Simulation summary

orthorhombic V2Fe (No. 70) was studied in PET-OMat-S (machine-learned potential), where its volume equals 12.4 Å³ per atom. Within HSE06, trigonal ZnIr2Sn2 (No. 164) is found to have a volume of 18.0 Å³ per atom. PtAu5 (C2/m) (at 4 GPa) was studied in r2SCAN (remark: without LO-TO splitting), where its highest optical phonon frequency at Γ equals 165 1/cm. trigonal SiP (silicon phosphide) (No. 164) (under biaxial strain of +0.5% in the (0001) plane) was studied in r2SCAN+D3(BJ), where its lattice constant a equals 3.538 Å, its cell parameter along the c axis equals 7.576 Å, its calculated density equals 2.389 g/cm^3, its mean NN distance equals 2.262 Å, its shortest P–neighbor distance in the first coordination shell equals 2.262 Å and its longest P–neighbour distance in the first coordination sphere equals 2.262 Å. Experimentally, unstrained SiP (Cmc21) has a density of 2.4 g/cm³ (powder). trigonal Ba3HfTiSnO9 (No. 156) was studied in PBEsol, where its formation energy from the elements equals -2.99 eV/atom. Within LDA, Ta2CrRu (Fm-3m) is found to have a near-Fermi-level density of states (DOS, window half-width ≈ 0.2 eV) of 0.325 states/eV per atom and an average band velocity magnitude at E_F of 4.809 10⁵ m/s. Within r2SCAN+SOC, orthorhombic ordered PbGe0.25Sn0.75 (No. 38) (under biaxial strain of -2.4% in the (010) plane) is found to have a near-Fermi-level density of states (DOS, window half-width ≈ 0.2 eV) of 0.128 states/eV per atom, a total energy per atom referenced to zero strain of 9.043 meV per atom and a mean in-plane stress σ_∥ (positive = tensile) of -1.657 GPa. Within optB88-vdW, monoclinic ordered Ge0.75Si0.25C (No. 6) is found to have a volume of 12.8 Å³ per atom. Li2HfBr6 (R-3) was studied in r2SCAN, where its computed VBM–CBM gap equals 3.72 eV. cubic HfTaF6 (No. 225) was studied in SCAN+rVV10 (remark: doubtful: a missing or small moment may come from starting with too little spin, or none), where its near-Fermi-level density of states (DOS, window half-width ≈ 0.2 eV) equals 1.052 states/eV per atom. trigonal IrSF (No. 156) was studied in vdW-DF-C09, where its bulk modulus B equals 82 GPa. orthorhombic CuGe2As3 (No. 44) was studied in LDA, where its volume equals 21.9 Å³ per atom. Within PBEsol, orthorhombic ordered In0.6Ga0.2Al0.2As (No. 44) is found to have a volume of 25.9 Å³ per atom. Within LDA (VWN), hexagonal Pt (platinum) (No. 194) is found to have a computed VBM–CBM gap of 0.00 eV. In the lab, Pt (Fm-3m) shows a band gap of 0 eV (a metal, no gap). Within PBEsol, cubic Mn2FeIn (No. 216) (remark: not the ground state) is found to have a computed VBM–CBM gap of 0.00 eV. Sn5Ge2Si3 (Imm2) (-0.8% biaxial strain in the (100) plane) was studied in MACE-MPA-0 (machine-learned potential) (remark: without LO-TO splitting), where its highest optical phonon frequency at Γ equals 361 1/cm. K3LiO2 (Ibam) was studied in PBEsol (remark: without LO-TO splitting), where its highest optical phonon frequency at Γ equals 589 1/cm. Within PBEsol, tetragonal ordered MgSe0.5Te0.5 (No. 122) is found to have a computed VBM–CBM gap of 2.25 eV. Fe2RuCo3Ga6 (C2/m) was studied in r2SCAN+rVV10 (remark: doubtful: the cell and its end members may not have kept one structure), where its ΔH_mix relative to FeCoGa2 (P4/mmm) and RuCoGa2 (P4/mmm) equals 16.36 meV per atom. tetragonal ordered Cs0.5Rb0.5LiS (No. 99) was studied in r2SCAN (remark: doubtful), where its electron band mass equals 0.52 m₀. Ti2SiGeO8 (I-4m2) was studied in B3PW91, where its computed direct band gap equals 4.635 eV. Within r2SCAN, VW3 (Fm-3m) is found to have an electron-phonon resistivity at 300 K of 4.2 μΩ-cm. CdAlSbS (R3m) was studied in r2SCAN, where its formation energy from the elements equals -0.58 eV/atom. CaMoO4 (Cmcm) was studied in LDA, where its formation energy from the elements equals -2.82 eV/atom. In the lab, CaMoO4 (I41/a) shows a formation enthalpy of -1541.4 kJ/mol (single crystal, 298 K). Within LDA, LaAlSeS (Pm) (remark: doubtful: it includes the strain energy of another functional's geometry) is found to have a ΔH_mix relative to LaAlSe2 (P21/m) and LaAlS2 (P21/m) of 18.77 meV per atom. Within r2SCAN, rhombohedral Sr2PtPd3 (No. 166) (under biaxial strain of -1.6% in the (10-10) plane) is found to have a lowest Γ-point phonon frequency excluding acoustic modes (imaginary reported as negative) of 76.22 1/cm. YRhAu2 (I4/mmm) was studied in BEEF-vdW, where its formation energy from the elements equals -0.65 eV/atom. Within r2SCAN, tetragonal Cs2AuH5 (No. 107) is found to have a lattice constant a of 6.278 Å, a cell parameter along the c axis of 9.412 Å, a calculated density of 4.188 g/cm^3 and a mean NN distance of 2.053 Å. beta-MoB (Cmcm) (+0.5% biaxial strain in the (010) plane) was studied in LDA, where its volume equals 10.1 Å³ per atom. Measurements on unstrained MoB (I41/amd) find a volume of 10.23 Å³/atom (diffraction). Within vdW-DF-cx, HfAuZn2 (Fm-3m) is found to have a near-Fermi-level density of states (DOS, window half-width ≈ 0.2 eV) of 0.543 states/eV per atom and an average band velocity magnitude at E_F of 4.419 10⁵ m/s. cubic LiSr4B3N6 (No. 229) was studied in PBEsol, where its ε_∞ (isotropic average) equals 4.303, its isotropically averaged refractive index n(λ → ∞) equals 2.074 and its birefringence (n_e − n_o) equals 0.000. Within LDA, rhombohedral CsTlO2 (No. 166) is found to have an ε(0) of 16.2.